Computed values

compound  symmetry  system  functional  average volume per atom [Å³/atom]  measured
TiGeO4  I-4m2  +2% biaxial strain in the (001) plane  r2SCAN meta-GGA  11.2  -
MgGd3O  R-3m  -  DFT (PBEsol)  22.3  -
LaRu2SiAs  I4mm, #107  -  HISS+SOC  17.8  -
MnNi2Ga  Fm-3m, #225  -  DFT (PBEsol)  11.6  -
B4Al2PSb5  P3m1  -  r2SCAN+SOC  20.2  -
ZnS  P4_2/mnm, #136  -  PET-OMat-S (machine-learned potential)  21.2  ZnS (16-layer polytype, P63mc): volume = 19.78 Å³/atom (diffraction)
BiMoN3  Cmcm, #63  under biaxial strain of -3% in the (001) plane  WC  13.8  -
YSc3In2N6  P3m1, #156  -  HSE06 hybrid DFT  12.2  -